DFT results

formula, space group, system, measured, functional, remark, result
CdCaO2, P-4m2, -, -, PET-OMat-S (machine-learned potential), -, arithmetic mean of the Voigt and Reuss shear moduli 19.47 GPa; polycrystalline Young's modulus (Hill) 54.13 GPa; second-order elastic constant C11 123.9 GPa; second-order elastic constant C12 57.23 GPa; second-order elastic constant C13 75.35 GPa; second-order elastic constant C33 83.57 GPa
ZnSnO2, -, sheet, -, PBE, doubtful, conduction band minimum below the vacuum level 2.2 eV
CsAgO, I4/mmm, pressurized to 2 GPa, CsAgO (I4/mmm) at ambient pressure: volume = 26.96 Å³/atom (diffraction), PBEsol, -, volume 24 A^3/atom
CuPt-ordered GaAlAs2, R3m, -, -, PBE, -, volume 24 A^3/atom
ordered MnS0.5Te0.5, P3m1, using the Cd2STe cell parameters, -, PBE, -, highest spin moment of any atom 4.477 μ_B
Ba2TiSnO6, Fm-3m, -, -, PBEsol, without LO-TO splitting, highest phonon wavenumber at q = 0 (without LO–TO splitting) 750 1/cm
rhombohedral GeSe, R3m, -1% biaxial strain parallel to (0001), unstrained GeSe (Pnma): volume = 22.57 Å³/atom (diffraction), rSCAN, doubtful: it relaxed to a cell whose proportions differ from the given one's by over 8%, volume 24 A^3/atom
MgZn5O6, P3m1, +1.6% biaxial strain parallel to (10-10), -, vdW-DF, doubtful: the differences between the cells may be largely numerical noise or rounding, average electron effective mass 0.22 m₀
ordered Mg0.25Hg0.75S0.75Se0.25, Pm, +1% biaxial strain parallel to (001), -, PBE, -, a 7.001 Å; unit cell dimension b 4.289 Å; lattice parameter c 7.229 Å; density 6.129 g/cm³; nearest-neighbor distance averaged over all atoms 2.564 Å; min. Hg–1NN distance 2.589 Å
Cd4HfSnO8, P2/m, "(010)-plane biaxial strain: +1%, cell clamped out of plane", -, PBEsol, -, calculated bandgap energy 0.6 eV
tetragonal PbTiO3, P4mm, -, -, PBE0, -, calculated bandgap energy 3.6 eV
ordered W0.5Mo0.5S1.5Se0.5, P3m1, +3% biaxial strain parallel to (0001), -, MACE-MPA-0+D3(BJ) (machine-learned potential), -, E(ε) − E(0) 27.88 meV/atom; mean in-plane stress σ∥ (positive = tensile) 7.608 GPa
cubic BaTiO3, Pm-3m, [110] axis strained uniaxially by +1%, -, PET-OMAD-S (machine-learned potential), -, E(ε) − E(0) 1.081 meV/atom; uniaxial normal stress (compression negative) 2.732 GPa
ordered Mg0.5Cd0.25Hg0.25Te, Cm, +2% biaxial strain parallel to (010), -, GLLB-SC, -, mh* (harmonic average over directions) 0.300 m₀
Pd3Ru2PtSi3, Amm2, -, -, PBEsol, -, a 3.687 Å; unit cell dimension b 10.72 Å; lattice parameter c 6.339 Å; density 10.62 g/cm³; nearest-neighbor distance averaged over all atoms 2.406 Å; min. Pt–1NN distance 2.360 Å
PbZrO3, Amm2, at 3 GPa, -, PBEsol, -, maximum distance from Zr to its first-shell neighbors 2.181 Å; volumetric strain -2.116 %